crystal  space group  case  method  remark  heat of formation [eV/atom]  experiment
ZrGeTe4  Cmc21  -  SevenNet-l3i5 (machine-learned potential)  -  -0.5  -
TaNbMoP3  R3  -  DFT (PBE)  -  -0.9  -
MgLi6Zn  P4/mmm  -  DFT (PBEsol)  -  0.0  -
LiAgO  P-42m  -  DFT-LDA  doubtful: it includes the strain energy of another functional's geometry  -1.0  -
PbZrO3  Amm2  -  DFT (PBEsol)  -  -2.6  -
ordered Sc0.5Ga0.5N  Fd-3m  -  DFT (PBEsol)  -  -1.1  -
CdIn2Se2Te2  C2  -  SevenNet-l3i5 (machine-learned potential)  -  -0.5  -
Mg4TiSiO8  P3m1  -  DFT (r2SCAN)  -  -3.1  -
ordered Sn0.25Si0.25Ge0.5  P2  -  DFT (PBE)  -  0.3  -
Cu2NCl  P42  -  DFT (PBE)  -  0.4  -
ordered Zr0.5Hf0.5Si  Pmc21  -  DFT (PBEsol)  doubtful: it includes the strain energy of another functional's geometry  -1.0  -
MgSnN2  P3m1  -  DFT-LDA  -  -0.7  -
Zn3PAs  Pmm2  -  DFT (PBEsol)  -  -0.1  -
AlBN2  P-6m2  -  PET-MAD-S 1.6 (machine-learned potential)  doubtful: it includes the strain energy of another functional's geometry  -0.5  -
La3RuAl2O9  P4/mmm  -  DFT (PBE)  doubtful: it includes the strain energy of another functional's geometry  -2.8  -
Mg3Zn3In4N8  C2  -  PET-OMat-S (machine-learned potential)  -  0.0  -
ordered Zr0.5Ti0.5O2  I-4m2  -  DFT (r2SCAN)  -  -3.5  ZrTiO4 (Pbcn): formation enthalpy = -2024.1 kJ/mol, or -3.4964 eV/atom (298 K)
ordered Ta0.5Nb0.5P  Imm2  -  WC  -  -1.1  -
cubic CaZrO3  Pm-3m  started as Pm-3m  vdW-DF-cx  doubtful: it includes the strain energy of another functional's geometry  -3.4  CaZrO3 (Pnma): formation enthalpy = -1776 kJ/mol, or -3.682 eV/atom (powder, 298.15 K, hydrofluoric acid solution calorimetry)
ordered CdS0.5Se0.5  Cm  -  DFT (r2SCAN)  -  -0.8  -
MgLaScO4  I4mm  -  DFT (PBE)  -  -3.0  -
ordered Ge0.2Si0.8C  I-4m2  -  DFT (r2SCAN)  -  -0.2  -
Pt2NiCu  P-6m2  -  SevenNet-0 (machine-learned potential)  -  -0.1  -
Cd8SSe4Te3  P3m1  -  PW91  doubtful: it includes the strain energy of another functional's geometry  -0.6  -
NbWMoSi6  Fmm2  -  revTPSS  doubtful: it includes the strain energy of another functional's geometry  -0.6  -
CoTe  P63/mmc  -  DFT (PBEsol)  -  -0.1  formation enthalpy = -38 kJ/mol (298 K)
CaPd2Ge2  I4/mmm  -  DFT-LDA  doubtful: it includes the strain energy of another functional's geometry  -0.7  -
willemite-II Si3N4  -  -  DFT (PBEsol)  -  -1.1  Si3N4 (P63): formation enthalpy = -828 kJ/mol (powder, 298.15 K, fluorine combustion calorimetry)
In4PAs2Sb  Pm  -  r2SCAN+D3(BJ)  doubtful: it includes the strain energy of another functional's geometry  -0.3  -
La2BiAlO6  P4/mmm  -  DFT (r2SCAN)  -  -2.6  -
VNbAs2Cl2  P2/m  -  DFT-LDA  doubtful: it includes the strain energy of another functional's geometry  -0.7  -
NbRuIrCo  Pmmm  -  PW91  doubtful: it includes the strain energy of another functional's geometry  -0.3  -